Computed values

* ScVO2Cl2 (Pmm2, no. 25): DFT (LDA) N(E) within ~0.4 eV of E_F 0.450 states/eV per atom, spin polarisation near the Fermi level 99.99 %, largest local magnetic moment (spin contribution) 2.093 μB
* pyrochlore Lu2V2O7, +1.2% uniaxial strain along [110]: r2SCAN+D3(BJ) N(E) within ~0.4 eV of E_F 0.217 states/eV per atom, spin polarisation near the Fermi level 99.97 %, largest local magnetic moment (spin contribution) 0.886 μB, elastic strain energy 1.164 meV atom⁻¹, uniaxial normal stress (compression negative) 2.814 GPa [observed: unstrained Lu2V2O7 (Fd-3m): ordered moment 0.97 μB (powder, for V, 5 K, SQUID saturation moment per V)]
* Ag3SbO4 (P-43n, no. 218), +2% uniaxial strain along [110]: BEEF-vdW N(E) within ~0.4 eV of E_F 0.410 states/eV per atom, elastic strain energy 0.495 meV atom⁻¹, uniaxial normal stress (compression negative) 0.504 GPa
* V5Pt (P-1, no. 2): DFT (LDA) N(E) within ~0.4 eV of E_F 0.895 states/eV per atom
* La3ZnCdSn2 (Imm2, no. 44): MS0 N(E) within ~0.4 eV of E_F 0.806 states/eV per atom
* MnFePt4Ni4 (P2/m, no. 10): DFT (LDA) (remark: not the ground state) N(E) within ~0.4 eV of E_F 1.488 states/eV per atom, spin polarisation near the Fermi level -17.61 %, largest local magnetic moment (spin contribution) 2.950 μB
* ZrNbPd2Ga2 (Pm, no. 6): HISS N(E) within ~0.4 eV of E_F 0.379 states/eV per atom, ΔH_mix relative to NbPdGa (I4mm) and ZrPdGa (I4mm) 7.227 meV atom⁻¹
* SrCu2O3 (Pmmn), -1.5% uniaxial strain along [001], other dimensions held: DFT-PBEsol N(E) within ~0.4 eV of E_F 0.301 states/eV per atom, elastic strain energy 1.002 meV atom⁻¹, uniaxial normal stress (compression negative) -1.631 GPa